RhBiCl6 in R-3 was studied in r²SCAN+rVV10, where its net magnetic moment μ equals 0.00 μB per atom. Within HSE06, NaPS3 in Cc is found to have a calculated electronic band gap of 3.50 eV. Within r²SCAN+rVV10, InLaS2 in R-3m is found to have a volume per atom of 28.5 Å^3/atom. double perovskite TaScBa2O6 was studied in GGA-PBEsol, where its net magnetic moment μ equals 0.00 μB per atom. Within r²SCAN+rVV10, Ge5As2Te in Imm2 is found to have a volume per atom of 24.7 Å^3/atom. W2CrB6 in P6/mmm was studied in r²SCAN, where its density equals 10.54 g/cm^3, its E_coh per atom equals 6.47 eV atom⁻¹ and its DOS at the Fermi level equals 0.35 per eV per atom. RhF7 in Imm2 was studied in HSE06, where its calculated electronic band gap equals 1.65 eV. Ag2TeSeS2 in Cc was studied in HSEsol, where its calculated electronic band gap equals 1.82 eV. Ni2Rb7F11 in I4/mmm was studied in r²SCAN+U, where its volume per atom equals 18.3 Å^3/atom. Within r²SCAN, Na3Fe4O8 in C2/m is found to have a calculated smallest direct band-gap energy E_g,dir of 0.15 eV. When SnBr2 (orthorhombic, Pnma) is measured, the formation enthalpy is -268 kJ/mol, or -0.926 eV/atom. SnBr2 in P4_322 was studied in r²SCAN+rVV10, where its ΔH_f equals -0.77 eV atom⁻¹. Within r²SCAN, Ac2LiSi2O7 in P-42_1m is found to have a density of 6.05 g/cm^3, an energy relative to competing phases of 167 meV/atom, an E_coh per atom of 6.27 eV atom⁻¹ and a DOS at the Fermi level of 0.11 per eV per atom. AuCa2H3 in P-3m1 was studied in r²SCAN, where its density equals 5.18 g/cm^3, its energy relative to competing phases equals 130 meV/atom, its E_coh per atom equals 3.00 eV atom⁻¹ and its DOS at the Fermi level equals 0.04 per eV per atom. LaRhSn2 in Cmcm was studied in r²SCAN, where its volume per atom equals 23.8 Å^3/atom. As measured, FeSi (phase not stated) has a saturation moment per atom of 0.1 μB (5 K, disordered alloy, per Fe atom, magnetisation measurements). epsilon-FeSi was studied in r²SCAN (remark: the magnetic order is undecided), where its maximum local magnetic moment equals 1.50 Bohr magnetons, its μ_0M equals 0.00 T, its abs(P(E_F)) equals 0.0 % and its energy gain of the FM state over the most stable alternative spin configuration equals -2 meV per magnetic atom. In experiments on Rb2O (Fm-3m), the volume is 25.52 Å³/atom (diffraction). Rb2O in Fd-3m was studied in r²SCAN+rVV10, where its volume per atom equals 32.0 Å^3/atom.